compound	space group	case	measured	functional	remark	result
GeV	P2₁3	using the TaGe cell parameters	-	LAK	-	electronic DOS in a window of about ±0.2 eV centered on the Fermi energy 0.605 states/eV per atom
α-Cr₂Ti	-	+1% strain along the [111] axis, no transverse cell relaxation	-	EV93	-	electronic DOS in a window of about ±0.2 eV centered on the Fermi energy 0.525 states/eV per atom
C₄Nb₂RuW	P3m1	-	-	r2SCAN+SOC	-	electronic DOS in a window of about ±0.2 eV centered on the Fermi energy 0.416 states/eV per atom
CuMoNbTi	F-43m	(001) in-plane biaxial strain of +1%, no out-of-plane cell relaxation	-	WC	-	electronic DOS in a window of about ±0.2 eV centered on the Fermi energy 1.015 states/eV per atom; average vF 3.315 10⁵ m/s
H₆Mn₂Sr	P6/mmm	-	-	r2SCAN	-	electronic DOS in a window of about ±0.2 eV centered on the Fermi energy 0.223 states/eV per atom; spin polarization around the Fermi energy -65.79 %
IrPtW₂	I4/mmm	-	-	PBEsol	-	electronic DOS in a window of about ±0.2 eV centered on the Fermi energy 0.594 states/eV per atom; average vF 5.169 10⁵ m/s; shear modulus (VRH average) 195.6 GPa; modulus of elasticity (Hill average) 494.0 GPa; ħω_p (directional average) 6.528 eV; in-plane Drude plasma frequency 7.030 eV
AuIn₂Pd	P-3m1	+3% biaxial strain parallel to (0001)	-	LDA	-	electronic DOS in a window of about ±0.2 eV centered on the Fermi energy 0.418 states/eV per atom; average vF 9.255 10⁵ m/s; strain energy per atom 18.42 meV/atom; average in-plane stress (σxx + σyy)/2 (tensile > 0) 4.726 GPa
InSY₃	Pm-3m	-	-	MS-PBEl	-	electronic DOS in a window of about ±0.2 eV centered on the Fermi energy 0.494 states/eV per atom
HfPSe	Immm	-	-	optB88-vdW	-	electronic DOS in a window of about ±0.2 eV centered on the Fermi energy 0.187 states/eV per atom
Pt2Si	I4/mmm	+1.8% shear strain between [110] and [001]	-	MGGAC	-	electronic DOS in a window of about ±0.2 eV centered on the Fermi energy 0.238 states/eV per atom; average vF 11.04 10⁵ m/s
Al₂CuV	P4/mmm	-	-	LDA	-	electronic DOS in a window of about ±0.2 eV centered on the Fermi energy 0.397 states/eV per atom; average vF 3.838 10⁵ m/s
Al₄GeIr₅	P4/mmm	uniaxial strain ∥ [110]: +1%	-	WC	doubtful	electronic DOS in a window of about ±0.2 eV centered on the Fermi energy 0.348 states/eV per atom
AlNTi₂ MAX phase	-	+0.5% biaxial strain parallel to (0001)	-	r2SCAN+D3(BJ)	-	electronic DOS in a window of about ±0.2 eV centered on the Fermi energy 0.446 states/eV per atom; strain energy per atom 0.702 meV/atom; average in-plane stress (σxx + σyy)/2 (tensile > 0) 1.784 GPa
Na2RuClBr5	I4mm	-	-	PBEsol+SOC	-	electronic DOS in a window of about ±0.2 eV centered on the Fermi energy 0.515 states/eV per atom; largest atomic spin magnetic moment 1.326 μB; highest atom-resolved orbital moment mL in absolute value 0.165 μB
FeGe₃La	I4mm	-2.25% biaxial strain parallel to (001)	-	r2SCAN	-	electronic DOS in a window of about ±0.2 eV centered on the Fermi energy 0.455 states/eV per atom; strain energy per atom 12.53 meV/atom; average in-plane stress (σxx + σyy)/2 (tensile > 0) -4.946 GPa
AlFeNiTi	F-43m	(001) in-plane biaxial strain of +4.5%, no out-of-plane cell relaxation	-	PBEsol	-	electronic DOS in a window of about ±0.2 eV centered on the Fermi energy 0.704 states/eV per atom; average vF 2.567 10⁵ m/s; spin polarization around the Fermi energy 18.44 %; largest atomic spin magnetic moment 0.682 μB; strain energy per atom 54.95 meV/atom; average in-plane stress (σxx + σyy)/2 (tensile > 0) 14.68 GPa
C₃TaTiW	Imm2	-	-	HSE06	-	electronic DOS in a window of about ±0.2 eV centered on the Fermi energy 0.279 states/eV per atom
rock salt NZr	Fm-3m	(111) in-plane biaxial strain of -2.4%, no out-of-plane cell relaxation	-	AM05	-	electronic DOS in a window of about ±0.2 eV centered on the Fermi energy 0.305 states/eV per atom; average vF 10.62 10⁵ m/s; strain energy per atom 27.63 meV/atom; average in-plane stress (σxx + σyy)/2 (tensile > 0) -16.27 GPa
NbPt₂S₃Se₃	P3m1	-	-	rVV10	-	electronic DOS in a window of about ±0.2 eV centered on the Fermi energy 0.317 states/eV per atom; shear modulus (VRH average) 29.18 GPa; modulus of elasticity (Hill average) 72.83 GPa; c11 150.5 GPa; c12 44.64 GPa; c13 26.10 GPa
AgAuMgPd	Pmmm	-	-	r2SCAN+D3(BJ)-ATM	-	electronic DOS in a window of about ±0.2 eV centered on the Fermi energy 0.210 states/eV per atom; average vF 9.145 10⁵ m/s; ħω_p (directional average) 5.894 eV; ⟨ρλ⟩ (orientational average) 15.88 10⁻¹⁶ Ω m²
CdSn	Pm-3m	-	-	HSE03	-	electronic DOS in a window of about ±0.2 eV centered on the Fermi energy 0.433 states/eV per atom; average vF 13.72 10⁵ m/s
BiInSn	F-43m	-	-	r2SCAN	-	electronic DOS in a window of about ±0.2 eV centered on the Fermi energy 0.647 states/eV per atom; average vF 9.353 10⁵ m/s
CrGeN₂	P6₃/mmc	-	-	PBEsol	-	electronic DOS in a window of about ±0.2 eV centered on the Fermi energy 0.332 states/eV per atom; shear modulus (VRH average) 140.1 GPa; modulus of elasticity (Hill average) 343.6 GPa; c11 363.9 GPa; c12 103.8 GPa; c13 98.31 GPa
BaCd₃Pt	I4mm	-	-	TM	-	electronic DOS in a window of about ±0.2 eV centered on the Fermi energy 0.508 states/eV per atom
Pt₃Se₅Te	P3m1	-	-	LDA	-	electronic DOS in a window of about ±0.2 eV centered on the Fermi energy 0.318 states/eV per atom
Ba2Mg3In	R-3m	on the lattice of Ba2Mg3Al	-	AM05	-	electronic DOS in a window of about ±0.2 eV centered on the Fermi energy 0.818 states/eV per atom
ThCr2Si2-type SrCo2Si2	I4/mmm	+1% biaxial strain in the (001) plane	-	r2SCAN	-	electronic DOS in a window of about ±0.2 eV centered on the Fermi energy 0.401 states/eV per atom; strain energy per atom 2.275 meV/atom; average in-plane stress (σxx + σyy)/2 (tensile > 0) 2.090 GPa
FeIrNi	I4mm	-	-	LDA	-	electronic DOS in a window of about ±0.2 eV centered on the Fermi energy 1.298 states/eV per atom; average vF 3.096 10⁵ m/s; spin polarization around the Fermi energy 6.83 %; largest atomic spin magnetic moment 2.169 μB
Rh₃Ti	Pm-3m	+3% strain along the [001] axis, no transverse cell relaxation	-	WC	-	electronic DOS in a window of about ±0.2 eV centered on the Fermi energy 0.984 states/eV per atom; average vF 3.866 10⁵ m/s
GdB6	Pm-3m	-	ordered moment = 6.9 μB (for Gd, by neutron diffraction)	PBEsol	-	electronic DOS in a window of about ±0.2 eV centered on the Fermi energy 0.322 states/eV per atom; spin polarization around the Fermi energy -71.38 %; largest atomic spin magnetic moment 6.779 μB
Cu₂FeIn₄	I4/mmm	-	-	r2SCAN+rVV10	not the ground state	electronic DOS in a window of about ±0.2 eV centered on the Fermi energy 0.303 states/eV per atom; spin polarization around the Fermi energy -13.93 %; largest atomic spin magnetic moment 2.223 μB
LiZn2GaAl	I-4m2	-	-	vdW-DF-C09	-	electronic DOS in a window of about ±0.2 eV centered on the Fermi energy 0.365 states/eV per atom